{"compound": "Ti₂P₂As₃Br₃", "space_group": "Cm, monoclinic", "method": "LDA", "density of states within about 0.2 eV of the Fermi level [states/eV per atom]": 0.529}
{"compound": "Ti₃C₂Ge MAX phase", "system": "under biaxial strain of -2.4% in the (0001) plane", "method": "PET-OMAD-S (machine-learned potential)", "energy relative to the unstrained cell [meV/atom]": 16.80, "mean in-plane stress, positive in tension [GPa]": -9.689}
{"compound": "PdAl₂", "space_group": "Fm-3m, cubic", "method": "PET-MAD-S 1.6 (machine-learned potential)", "bulk modulus [GPa]": 116}
{"compound": "NiCuAl₂", "space_group": "P2/m, monoclinic", "system": "+1% equibiaxial strain in (001), other strain components zero", "method": "PET-OMat-S (machine-learned potential)", "energy relative to the unstrained cell [meV/atom]": 2.544, "mean in-plane stress, positive in tension [GPa]": 3.018}
{"compound": "PtBi2", "space_group": "P31m", "lab value": "PtBi2 (Pa-3): volume = 25.08 Å³/atom (diffraction)", "method": "PBE", "volume [Å³/atom]": 27}
{"compound": "Te₂TiO₆", "space_group": "P2₁/c, monoclinic", "method": "PBEsol", "volume [Å³/atom]": 16}
{"compound": "Fe₂SSe", "space_group": "P2₁/m, monoclinic", "system": "uniaxial strain ∥ [100]: -3%", "method": "PBE", "lattice constant a [Å]": 5.861, "lattice constant b [Å]": 3.301, "lattice constant c [Å]": 6.678, "density [g/cm³]": 6.072, "mean distance to the nearest neighbour [Å]": 2.335, "shortest distance from Fe to its first shell of neighbours [Å]": 2.264}
{"compound": "PbSe", "space_group": "Fm-3m, cubic", "system": "external pressure of 4 GPa", "lab value": "PbSe (Fm-3m) at ambient pressure: volume = 28.45 Å³/atom (120 K, diffraction)", "method": "WC", "volume [Å³/atom]": 27}